pyrochlore Ti2Lu2O7 in Fd-3m, no. 227 | PBE0 | calculated Eg 5.07 eV
Sb2S3 in Pnma, +1.5% uniaxial strain along [010], other dimensions held | PBE0 | calculated Eg 2.48 eV; vs expt.: unstrained Sb2S3 (orthorhombic, Pnma): band gap 1.72 eV (298 K, direct)
Bi3In5 in I4/mcm, no. 140, -1% uniaxial strain parallel to [110] | DFT (LDA) | average transverse strain 0.380 %
NiCoRuSi6 in I4mm, no. 107, under an applied pressure of 3 GPa | DFT-r2SCAN | average DOS within approximately ±0.2 eV of the Fermi level 0.314 states/eV per atom
GaMnGe in P4/nmm, no. 129, +1% equibiaxial strain in (100), other strain components zero | DFT (LDA) | average DOS within approximately ±0.2 eV of the Fermi level 0.476 states/eV per atom | spin polarization near the Fermi level 30.24 % | max. atomic spin moment ms 2.552 μ_B; vs expt.: unstrained GaMnGe (Cu2Sb type, P4/nmm): ordered moment 1.66 μB (for Mn, M(I) site)
cubic perovskite TiPbO3 | GW (G₀W₀@LDA) | calculated minimum direct band gap 2.818 eV
Co2Fe in C2/m, no. 12, (001) biaxial strain, ε = +3% | MEAM (force field) | ΔE vs. the undeformed cell 8.889 meV per atom | mean in-plane stress (negative in compression) -2.110 GPa
CuAuTi2Si4 in P-4m2, no. 115, under an applied pressure of 10 GPa | MACE-MPA-0 (machine-learned potential) | cell volume per atom 13.7 Å3/atom
AlGa7P3As5 in Pm, no. 6 | DFT-PBEsol | cell length a 6.831 Å | cell parameter along the b axis 3.946 Å | lattice parameter c 13.08 Å | density 4.700 g/cc | average nearest-neighbor distance 2.392 Å | conventional-cell β 100.1 deg
Zn3SeTe2 in I-4m2, no. 119 | DFT-PBEsol | cell volume per atom 26.0 Å3/atom
CoCl2, 2D sheet, +3.6% equibiaxial in-plane strain | DFT-HSE06 | E_vac − E_VBM 8.37 eV
TaW2N3 in P-6m2, +2% biaxial strain in the (0001) plane | DFT (LDA) | average DOS within approximately ±0.2 eV of the Fermi level 0.410 states/eV per atom | ΔE vs. the undeformed cell 16.84 meV per atom | mean in-plane stress (negative in compression) 13.20 GPa
GaScN2 in R-3m, no. 166 | GW (G₀W₀@PBE) | calculated Eg 2.58 eV
RuPtGeSi in Pmc21, no. 26 | SevenNet-0 (machine-learned potential) | incompressibility 102 GPa
PbSnSSe in Pm, no. 6 | rev-vdW-DF2 (remark: doubtful: the k-points may have missed a band edge, or a crossing of bands) | directionally averaged hole effective mass (harmonic mean) 0.381 m0
Zr2WNbSe8 in P3m1, no. 156, under an applied pressure of 6 GPa | GFN1-xTB (tight binding) | cell volume per atom 19.4 Å3/atom
InB3N4 in Pmm2, no. 25 | PBE+D3(BJ) | density 3.820 g/cc | average nearest-neighbor distance 1.493 Å | cell length a 2.652 Å | cell parameter along the b axis 6.056 Å | lattice parameter c 5.503 Å | mean distance between the indium site and the 3 closest atoms 1.978 Å
Ta2O5 in Pmmn, no. 59 | DFT-PBEsol | calculated minimum direct band gap 2.853 eV; vs expt.: Ta2O5 (Amm2): band gap 4.0 eV (powder, diffuse reflectance)
BaCaTi2O6 in Pmm2 | DFT-PBEsol | cell volume per atom 12.2 Å3/atom
Fe2BaP2 in I4/mmm, no. 139, under an applied pressure of 2.5 GPa | DFT-PBE | average DOS within approximately ±0.2 eV of the Fermi level 0.491 states/eV per atom
GaIn6PAs6 in R3m, no. 160 | DFT-PBEsol | enthalpy of formation -0.19 eV atom⁻¹
Sn3Ge2SiN8 in Pm, no. 6, (001) biaxial strain, ε = -1% | PET-OMat-S (machine-learned potential) | cell volume per atom 14.3 Å3/atom
Rb2Mg8YLuSb8 in C2/m, -2% biaxial strain in the (001) plane | DFT-PBEsol | cell length a 14.92 Å | cell parameter along the b axis 9.130 Å | lattice parameter c 11.01 Å | density 4.716 g/cc | average nearest-neighbor distance 2.888 Å | shortest bond length from Mg to its first coordination sphere 2.771 Å
CuAl in P-6m2, no. 187, (0001) biaxial strain, ε = +1.6% | vdW-DF2 | average DOS within approximately ±0.2 eV of the Fermi level 0.294 states/eV per atom | ΔE vs. the undeformed cell 2.179 meV per atom | mean in-plane stress (negative in compression) 1.611 GPa
ZrS2, 2D sheet | DFT-r2SCAN | E_vac − E_CBM 5.23 eV
Zr3SiO8 in P-43m, no. 215 | HSE06@PBE | calculated Eg 5.92 eV
PbAgAu4La2 in R-3m, no. 166, (10-10) biaxial strain, ε = -2% | DFT-PBE | strain along the (10-10) plane normal 3.650 %
MoTiGe in P-62m, no. 189 | DFT-PBEsol | enthalpy of formation -0.45 eV atom⁻¹
Ge2N2O in Cmc21, no. 36, +1% equibiaxial strain in (001), other strain components zero | PBE0@PBE | calculated Eg 4.89 eV
AuAgBa2Sb2 in P-6m2, no. 187, in the Ba2AgAuBi2 lattice | DFT (LDA) (remark: doubtful) | average DOS within approximately ±0.2 eV of the Fermi level 0.033 states/eV per atom
spinel ZnIn2O4 in Fd-3m | DFT-HSE06 | calculated minimum direct band gap 2.948 eV
Sn3La5 in P63/mcm, no. 193 | PET-OMAD-S (machine-learned potential) (remark: doubtful: it relaxed to a cell whose proportions differ from the given one's by over 8%) | enthalpy of formation -0.70 eV atom⁻¹